Computed values

| compound | space group | case | functional | remark | highest zone-center phonon [cm⁻¹] | experimental value |
|---|---|---|---|---|---|---|
| gallium (Ga) | Cmcm, no. 63 | at 12 GPa | PET-OMat-S (machine-learned potential) | without LO-TO splitting | 227 | Ga (Cmce) at ambient pressure: highest zone-centre phonon 246 cm⁻¹ (Raman scattering) |
| zirconium germanate (ZrGeO4) | I41/a, no. 88 | -1.6% biaxial strain parallel to (100) | r²SCAN | without LO-TO splitting | 811 | unstrained ZrGeO4 (I41/a): highest zone-centre phonon 802 cm⁻¹ (powder, Raman spectroscopy) |
| AuAgIn3Sn | Pmm2, no. 25 | at 3 GPa | GGA-PBEsol | without LO-TO splitting | 165 | - |
| GeSi3 | P-6m2, no. 187 | constrained to the SnSi3 lattice | GGA-PBEsol | without LO-TO splitting | 434 | Si0.75Ge0.25 (diamond-type random alloy, Fd-3m): highest zone-centre phonon 502 cm⁻¹ (film, 300 K, Raman scattering) |
| Al3AsSb2 | I-4m2, no. 119 | under uniaxial strain of +3% in the [001] direction | GGA-PBEsol | without LO-TO splitting | 349 | - |
| CaPt2GaSi | I4mm, no. 107 | - | GGA-PBEsol | without LO-TO splitting | 382 | - |
| Bi2Ir | Fm-3m, no. 225 | - | GGA-PBEsol | without LO-TO splitting | 121 | - |
| MgZnSe2 | P-4m2, no. 115 | at 6 GPa | GGA-PBEsol | without LO-TO splitting | 344 | - |
| SrCaSc4O8 | F-43m | +1.5% biaxial strain in the (110) plane | PET-OMat-S (machine-learned potential) | without LO-TO splitting | 607 | - |
| Cd4MgSe2Te3 | Imm2, no. 44 | - | HSE | without LO-TO splitting | 282 | - |
| LaSc2Al3N6 | P3m1, no. 156 | - | PET-OMAD-S (machine-learned potential) | without LO-TO splitting | 695 | - |
| trifluorosilane (SiHF3) | Cmc21, no. 36 | at 6 GPa | r2SCAN+D3(BJ) | without LO-TO splitting | 2463 | - |
| ScMnCuPt | F-43m, no. 216 | - | r²SCAN | without LO-TO splitting | 247 | - |
| CsBrCl2 | P63/mmc | - | r²SCAN | without LO-TO splitting | 294 | - |
| rock-salt barium oxide | Fm-3m, no. 225 | -0.5% biaxial strain parallel to (001) | PET-OMat-S (machine-learned potential) | without LO-TO splitting | 108 | unstrained BaO (Fm-3m): highest zone-centre phonon 146 cm⁻¹ (infrared TO mode) |
| HgPbS2 | P-4m2 | - | LDA | without LO-TO splitting | 258 | - |